When Eu2PO3N (space group C2/m) is calculated with r2SCAN+rVV10, the maximum local moment m_max is 6.72 Bohr magnetons, the magnetic polarization J is 1.76 T and the magnetic energy difference ΔE = E_other − E_FM (lowest-energy other order) is 3 meV per magnetic atom.

We ran DFT-r2SCAN on CaIrSi (space group Pnma) and found that its net magnetic moment μ is 0.00 Bohr magnetons per atom.

We ran DFT-r2SCAN on PtBi2I (space group Pmma) and found that its net magnetic moment μ is 0.00 Bohr magnetons per atom.

Experimentally, HfPtSi (Pnma) has a volume of 15.91 Å³/atom (diffraction). When HfPtSi (space group F-43m) is calculated with DFT-PBE, the atomic volume is 19.0 Å^3/atom.

We ran HSEsol on Ra2SnBr3Cl3 (space group P31m) and found that its theoretical band gap is 4.38 eV.

We ran PBEsol against the same mixture on MgCN2 (magnesium cyanamide) (space group R-3m) (compare: mixture) and found that its formation energy with respect to competing phases (PBEsol) is -273 meV/atom.

We ran r2SCAN+rVV10 with independent particles and HSE06's gap, at 589 nm on ordered Ba0.5Sr0.5S2 (space group C2) (gap: HSE06, wavelength: 589, thickness: 500) and found that its refractive index at 589 nm (for photon energies below the direct gap) is 2.31 and its birefringence at 589 nm (if below the direct band gap) is 0.513.

We ran r2SCAN+U on BiNiO(AsO4) (space group P-1) and found that its maximum local moment m_max is 1.71 Bohr magnetons, its magnetic polarization J is 0.00 T and its magnetic energy difference ΔE = E_other − E_FM (lowest-energy other order) is -4 meV per magnetic atom.

When K2MgCdBr6 (space group P21/m) is calculated with DFT-r2SCAN, the net magnetic moment μ is 0.00 Bohr magnetons per atom.

When Y3Ni3Sb2Te (space group Imm2) is calculated with DFT-PBE, the calculated density is 6.99 g cm⁻³, the ΔE vs. competing phases is 73 meV/atom, the E_coh is 4.71 eV atom⁻¹ and the DOS at the Fermi level is 0.34 per eV per atom.

We ran r2SCAN+rVV10 on LiScCrF6 (space group P2/c) and found that its net magnetic moment μ is 0.00 Bohr magnetons per atom.

We ran DFT-PBE on Cs3KTe (space group Pm-3m) and found that its enthalpy of formation is -0.54 eV atom⁻¹.

We ran DFT-r2SCAN on ScPO4 (scandium phosphate) (space group F-43m) and found that its ε_elec from r2SCAN is 2.17.

We ran DFT-PBE on WIr (space group P4/mmm) and found that its calculated density is 20.61 g cm⁻³, its E_coh is 8.16 eV atom⁻¹ and its DOS at the Fermi level is 0.44 per eV per atom.

When Pt2Al2Sn (space group P63/mmc) is calculated with DFT-r2SCAN, the enthalpy of formation is -0.84 eV atom⁻¹.

When Nb2MoO8 (space group Cm) (no spin) is calculated with DFT-r2SCAN, the atomic volume is 14.0 Å^3/atom.